DFT results

Cu2Te2Se5 (C2/m), holes
functional: r2SCAN + spin-orbit coupling
remark: The undoped crystal's own electrons and holes change the coefficient by 10 μV/K or more up to 10²¹ per cm³ at 300 K, up to 10²¹ at 600 K and up to 10²¹ at 900 K, and the second set's often at heavier doping and lower temperature too. Those values hang on the overlap, and on giving electrons and holes the same relaxation time. r2SCAN can close a real gap
thermoelectric power (TEP) at 900 K with doping of 1e+19 per cubic centimetre: 11 uV/K

CuPd(110) on top of TiO₂(100) (rutile structure)
functional: r2SCAN+rVV10
remark: this method failed a lab check: a work of adhesion's change between two substrates
separation work: 0.93 J/m2
work of adhesion (capped at twice the metal surface energy): 0.93 J/m2

La₂Li₃NpSe₆ (C2/m)
functional: r2SCAN+rVV10 shifted to the HSE06 gap
calculated E_onset − Eg: 0.20 eV
α at 589 nm (direct transitions only): 0.89 per μm

FS₂SbSr (P4/nmm)
functional: r2SCAN+rVV10 shifted to the HSE06 gap
refractive index at 589 nm: 2.25

AuFeO₄ (I4₁md), Au-197 Mossbauer data
functional: DFT (r2SCAN)
quadrupole splitting (QS) at the Au site: -0.33 mm/s
Vzz(Au): -2.78 ×10²¹ V/m²
ηQ(Au): 0.89

Al₄As₄CdSe (R3m), hole transport
functional: HSE06 + spin-orbit coupling
peak relaxation-time-normalized power factor at 300 K: 6.6 ×10¹⁰ W/(m K² s)
peak relaxation-time-normalized power factor at 600 K: 23 ×10¹⁰ W/(m K² s)
peak relaxation-time-normalized power factor at 900 K: 44 ×10¹⁰ W/(m K² s)

YFe4Sb2 (P42/mnm)
functional: r2SCAN + spin-orbit coupling
Y orbital magnetic moment (spin quantization axis along c): -0.019 μB
Fe orbital magnetic moment (spin quantization axis along c): 0.078 μB
orbital contribution to the Y magnetic moment with spins oriented along the a axis: -0.019 μB
orbital contribution to the Fe magnetic moment with spins oriented along the a axis: 0.082 μB

IrNiZn (C2/m)
functional: DFT (r2SCAN)
Vzz(Ir): -3.45 ×10²¹ V/m²
ηQ(Ir): 0.84
modulus of the iridium nuclear quadrupole coupling e²Qq/h: 68.0 MHz
highest ν_NQR(Ir): 37.8 MHz

cubic CsPbF₃(100) with a tetragonal HfO₂(001) overlayer
functional: r2SCAN+rVV10 with HSE06 band edges
remark: this method missed its lab check
electron barrier from CsPbF₃ into HfO₂: 2.52 eV

HfZr2IrCu2Al3 (Amm2)
functional: DFT (r2SCAN)
Vzz(Ir): -13.7 ×10²¹ V/m²
ηQ(Ir): 0.07
modulus of the iridium nuclear quadrupole coupling e²Qq/h: 270 MHz
highest ν_NQR(Ir): 135 MHz

Co₄Ir₃Ni₂ (C2/m)
functional: DFT (r2SCAN)
ηQ(Ni): 0.23

Ruddlesden-Popper O₄Sr₂Ti, using the r²SCAN-relaxed structure
functional: evGW0
calculated band gap: 4.25 eV
observed: band gap = 3.33 eV (Ruddlesden-Popper n=1 layered perovskite, tetragonal, powder, UV-Vis diffuse reflectance)